| crystal | space group | system | expt. | functional | remark | result |
|---|---|---|---|---|---|---|
| Ge2InSb3Se8 | No. 21 | - | - | MACE-MPA-0 (machine-learned potential) | without LO-TO splitting | maximum zone-center phonon frequency (no LO-TO splitting) 169 1/cm |
| MoNbS2Se2 | No. 187 | +3% biaxial strain in the (0001) plane | - | GFN1-xTB (tight binding) | - | theoretical VBM–CBM gap 0.00 eV |
| β-AlNi | - | -1% uniaxial strain along [111] | unstrained AlNi (Pm-3m): volume 11.96 Å³/atom (diffraction) | PET-OMAD-S (machine-learned potential) | - | volume 11.7 A^3/atom |
| Pb2ZnI6 | P3m1 | - | - | PBEsol | - | electron band mass 0.59 m_0 |